Compound  Symmetry  System  Functional  V/N [Å3/atom]  expt.
rhombohedral CaRuPb$_{2}$O$_{6}$  R$\bar{3}$  -  BLYP  14.7  -
monoclinic SrLaO$_{4}$  Cm  +2.25% equibiaxial strain in (100)  HSEsol  16.3  -
cubic Y$_{2}$Si$_{2}$O$_{7}$  Fd$\bar{3}$m  -  MACE-MPA-0 (machine-learned potential)  10.4  Y2Si2O7 (C2/m): volume = 12.91 Å³/atom (100 K, diffraction)
TaGa  Cmcm  -  HSE12  16.2  -
AgBiO2  C2/m  -  mBEEF  19.1  -
Cs2NaLuI6  Fm-3m  -  HSE  46.0  -
ZrTi3N2  Amm2  -  SevenNet-0 (machine-learned potential)  13.3  -
tetragonal Li$_{2}$MgHgSb$_{2}$  P$\bar{4}$m2  -  r²SCAN  24.6  -